Q: What does PBEsol give for CuAu-ordered In0.5Ga0.5P?
A: The softest optical mode frequency at q = 0 (negative if unstable) is 79.00 cm^-1.

Task: estimate the PBE result for Ba7V6Al7 [P-3m1].
Answer: net magnetic moment μ 0.00 Bohr magnetons per atom

Task: estimate the PET-OMat-S (machine-learned potential) result for NiPtGe [Pm, No. 6] (-1.6% isotropic strain within the (010) plane).
Answer: average volume per atom 14.3 Å³ per atom

Task: estimate the PBE result for NiPdCo5 [Cm, No. 8].
Answer: cell length a 8.428 Å, unit-cell edge length b 2.554 Å, lattice parameter c 7.571 Å, density 9.410 g cm⁻³, ⟨dNN⟩ 2.470 Å and ∠(a, c) of the conventional cell 95.25 deg

Q: What does r²SCAN give for V2InAgO6 [P4/mmm, No. 123] (remark: doubtful)?
A: The net magnetic moment μ is 0.15 Bohr magnetons per atom.

Q: What does PET-OMat-S (machine-learned potential) give for NiPt3Si4 [Pm, No. 6]?
A: The Hill-averaged shear modulus GH is 64.30 GPa and the E_Hill is 171.3 GPa.

Task: estimate the GFN1-xTB (tight binding) result for VTi3C2N2 [R-3m, No. 166].
Answer: elastic stiffness constant C44 115.0 GPa

Q: What does r²SCAN give for Li2TiMoO6 [P4/mmm] (at 20 GPa)?
A: The calculated band-gap energy is 0.00 eV.

Q: What does rigid-ion Morse (force field) give for GeSi2O6 [C222] (-0.8% uniaxial strain along [001])?
A: The E(ε) − E(0) is 0.260 meV/atom and the axial stress under uniaxial loading (tensile positive) is -0.683 GPa.

Task: estimate the PBEsol result for ordered Sn0.25Si0.75O2 [C2/m, No. 12] (-1% isotropic strain within the (010) plane).
Answer: cell length a 8.490 Å, unit-cell edge length b 5.716 Å, lattice parameter c 4.315 Å, density 5.251 g cm⁻³, ⟨dNN⟩ 1.802 Å and shortest O–neighbor distance in the first coordination shell 1.763 Å

Task: estimate the PBEsol result for GeSiO4 [P-421m] (+2% biaxial strain in the (001) plane).
Answer: direction-averaged hole mass mh (harmonic mean) 1.332 mₑ, E(ε) − E(0) 8.133 meV/atom and half-trace of the in-plane stress tensor (compression negative) 7.622 GPa

Task: estimate the PBE+D3(BJ) result for InAlTe3 [P63/mmc].
Answer: calculated band-gap energy 0.00 eV

Task: estimate the r²SCAN+D3(BJ) result for a sheet of S3Br.
Answer: conduction band minimum below the vacuum level 5.15 eV

Q: What does PBE give for ordered SrHf0.5Ti0.5O3 [P4/mmm, No. 123]?
A: The ΔEf is -3.28 eV/atom.

Q: What does SCAN give for AlAg [P-6m2, No. 187]?
A: The electronic density of states near the Fermi level (within about 0.2 eV) is 0.245 states/eV per atom and the mean Fermi velocity ⟨vF⟩ is 10.12 10⁵ m/s.

Task: estimate the PBEsol result for SnGeC [Imm2, No. 44].
Answer: ΔEf 0.57 eV/atom

Task: estimate the HSE06@PBE result for Zr2SnCaO6 [P4/mmm, No. 123] (lattice fixed to that of PbSnZr2O6).
Answer: calculated Eg (direct) 3.953 eV

Task: estimate the r²SCAN result for yttrium metaborate [Ibam, No. 72] (-1.2% isotropic strain within the (100) plane).
Answer: cell length a 6.113 Å, unit-cell edge length b 8.227 Å, lattice parameter c 7.666 Å, density 3.744 g cm⁻³, ⟨dNN⟩ 1.465 Å and shortest B–neighbor distance in the first coordination shell 1.330 Å

Task: estimate the LAK result for ordered Si0.375Ge0.625 [Pmm2, No. 25] (-0.75% isotropic strain within the (100) plane).
Answer: calculated band-gap energy 0.94 eV

Task: estimate the TPSS result for Si8CGe7 [Amm2] (+2% uniaxial strain along [100]).
Answer: electronic density of states near the Fermi level (within about 0.4 eV) 0.068 states/eV per atom

Task: estimate the PET-OMat-S (machine-learned potential) result for elemental tin [Pm-3m, No. 221].
Answer: average volume per atom 29.4 Å³ per atom
Experimentally, Sn (I41/amd) has a volume of 27.06 Å³/atom (298 K, diffraction).

Task: estimate the r²SCAN result for arsenious oxide [P4_2/mcm, No. 132].
Answer: density 5.255 g cm⁻³, ⟨dNN⟩ 2.126 Å, cell length a 4.943 Å, lattice parameter c 5.117 Å and mean bond length between the As site and its 6 nearest neighbours 2.144 Å
In the lab, As2O3 (phase not stated) shows a density of 3870 kg/m³.

Q: What does PBEsol give for rubidium hydride [Fm-3m, No. 225] (lattice fixed to that of CsH)?
A: The ε(0) is 12.8.

Task: estimate the rSCAN result for ordered Cd0.8Hg0.2S0.4Te0.6 [Cm, No. 8].
Answer: direction-averaged hole mass mh (harmonic mean) 0.158 mₑ

Q: What does EAM (force field) give for Al4CuNi3 [P4/mmm, No. 123]?
A: The average volume per atom is 13.4 Å³ per atom.

Q: What does PBE give for SnZn3Pd3Ge [Pm, No. 6] (+1.2% isotropic strain within the (001) plane)?
A: The electronic density of states near the Fermi level (within about 0.2 eV) is 0.292 states/eV per atom.

Task: estimate the MACE-MPA-0 (machine-learned potential) result for ZnCuSTe [R3m, No. 160].
Answer: elastic stiffness constant C44 14.08 GPa, ν (Hill average) 0.370, aggregate compressional wave velocity VP 3.727 km/s, isotropic aggregate VS 1.693 km/s and θD from the mean sound velocity 199.5 K

Task: estimate the PBEsol result for NaZnAs [P4/nmm] (+1.5% biaxial strain in the (001) plane) (remark: without LO-TO splitting).
Answer: highest phonon wavenumber at q = 0 (without LO–TO splitting) 226 cm^-1

Q: What does LDA give for Sn4Cu3Au4Pd [C2/m, No. 12]?
A: The electronic density of states near the Fermi level (within about 0.4 eV) is 0.319 states/eV per atom.

Q: What does PET-MAD-S 1.6 (machine-learned potential) give for NbSi2C3 [P3m1, No. 156]?
A: The compression modulus is 204 GPa.

Q: What does r²SCAN give for Sc2GaN3 [C2/m] (remark: doubtful: it includes the strain energy of another functional's geometry)?
A: The ΔEf is -1.50 eV/atom.

Task: estimate the PBEsol result for Co3Cu2 [C2/m] (-0.8% biaxial strain in the (100) plane).
Answer: net magnetic moment μ 0.96 Bohr magnetons per atom